Computed values

crystal & symmetry & case & theory & result & experiment \\
\hline
strontium aluminum niobate & I4/m, tetragonal & $\mathrm{V_{Al}}^{0}$, vs. pure elements, 40 atoms/cell & SevenNet-l3i5 (machine-learned potential) & energy of formation 11.96 eV & - \\
HoMn$_{2}$Si$_{2}$ & I4/mmm, tetragonal & - & GGA-PBEsol & average volume per atom 15.0 Å3/atom & volume = 15.93 Å³/atom (diffraction) \\